Computed values

Crystal & Space group & Case & experimental value & Theory & Remark & Computed band-gap energy [eV] \\
\hline
VOCl & No. 12 & - & VOCl (Pmmn): optical gap = 2.1 eV (roughly, at an unstated temperature, by optical absorption, on thin flakes) & HSE06+D3(BJ) & doubtful & 2.25 \\
ScInAlN3 & P3m1 & -1% biaxial strain in the (0001) plane & - & OFR2 & - & 1.76 \\
Sc$_{2}$S$_{2}$Te & No. 160 & - & - & HSE06 & - & 0.67 \\
γ-Ge3N4 & Fd-3m & at 2.5 GPa & - & B1WC & - & 3.39 \\
YNbO$_{4}$ & No. 216 & - & YNbO4 (C2/c): optical gap = 4.3 eV (luminescence excitation spectrum) & DD-r2SCANH & - & 8.76 \\
Ti$_{2}$NbRh$_{3}$ & No. 123 & - & - & HSEsol & - & 0.00 \\
TaWRu & No. 38 & - & - & PBEsol & - & 0.00 \\
Ba$_{2}$HfZrO$_{6}$ & No. 225 & (001) biaxial strain, ε = -1% & - & HSE06 & - & 4.91 \\
BaSrTe2 & R3m & on the lattice of BaCaTe2 & - & LDA & - & 1.45 \\
Zn$_{2}$GeO$_{4}$ & No. 74 & cell parameters taken from Zn$_{2}$SiO$_{4}$ & unstrained Zn2GeO4 (willemite, R-3): band gap = 4.6 eV & r2SCANh & - & 2.90 \\
WRu$_{2}$Cu & No. 123 & - & - & mBEEF & - & 0.00 \\
HfMgB$_{4}$ & No. 191 & SL with (m, n) = (1, 1) & - & HSE06 & - & 0.00 \\
orthorhombic Ag2ZnTiS2Te2 & Fmm2, no. 42 & - & - & PBEsol & - & 0.00 \\
La$_{2}$W$_{2}$O$_{9}$ & No. 2 & - & - & HSE06 & - & 4.48 \\
Ta$_{3}$N$_{5}$ & No. 63 & - & - & HSE03+SOC & - & 2.08 \\
BaWAs$_{3}$ & No. 12 & at 4.5 gigapascals & - & PBEsol & - & 0.00 \\
TiSn$_{2}$Te$_{6}$ & No. 162 & - & - & HSE06+D3(BJ) & - & 0.00 \\
ordered InAs$_{0.25}$Sb$_{0.75}$ & No. 25 & (001) biaxial strain, ε = -2% & - & r2SCAN & - & 0.00 \\
ZrAu$_{2}$Al & No. 225 & - & - & LDA & - & 0.00 \\
Nb$_{3}$N & No. 167 & - & - & HSE06 & - & 0.00 \\
ordered GeS$_{0.5}$Te$_{1.5}$ & No. 8 & (001) biaxial strain, ε = +0.8% & - & HSE06+D3(BJ) & doubtful: a label or description may not fit the structure that was computed & 0.38 \\
AgCuCdSnSeS$_{3}$ & No. 1 & under biaxial strain of +3% in the (010) plane, other dimensions fixed & - & r2SCAN & - & 0.18 \\
Lu$_{2}$ZrIn & No. 123 & - & - & HISS & - & 0.00 \\
AgZn$_{2}$AlS$_{4}$ & No. 121 & - & - & DSH & - & 3.73 \\
Nb3CO2 & Amm2 & - & - & r2SCAN & - & 0.00 \\
Pt$_{4}$Ag & No. 87 & cell parameters taken from Pt$_{4}$Cu & - & PBEsol & - & 0.00 \\
IrNiSi2 & Pmm2 & - & - & HSEsol & - & 0.00 \\
CsRbHOBr & No. 8 & - & - & HSE06 & doubtful: the cells may differ in a second way, such as a distortion that only some of them made, so their differences needn't come from the stated change & 4.67 \\
Mg$_{2}$Cd$_{2}$Te$_{3}$S & No. 8 & - & - & r2SCAN & - & 1.66 \\
TiTaCu & No. 129 & at 9 gigapascals & - & HISS & - & 0.00 \\
ordered Si$_{0.5}$Ge$_{0.5}$ & No. 69 & at 2 gigapascals & Si0.5Ge0.5 (alloy, amorphous): optical gap = 1.43 eV (film, hydrogenated a-Si,Ge:H, about 50 at.% Ge, magnetron sputtered, Tauc plot) & MS2 & - & 0.39 \\
InSbSe$_{2}$ & No. 123 & - & - & HSE06 & - & 0.00 \\